{"compound": "orthorhombic MnCoB₂", "space_group": "Pmn2₁", "method": "MS2", "magnetic moment [μB per atom]": 0.5, "lab value": "Co0.5Mn0.5B (alloy, Pnma): saturation moment per atom = 0.4245 μB (VSM)"}
{"compound": "triclinic SrFe₂P₄O₁₄", "space_group": "P1̄", "system": "FM", "method": "PBE", "magnetic moment [μB per atom]": 0.5}
{"compound": "orthorhombic FePtNi₂", "space_group": "Pmma", "method": "LAK", "magnetic moment [μB per atom]": 1.3}
{"compound": "Li2MnF6", "space_group": "P42/mnm", "system": "-2.4% biaxial strain in the (001) plane", "method": "r2SCAN+rVV10", "magnetic moment [μB per atom]": 0.3}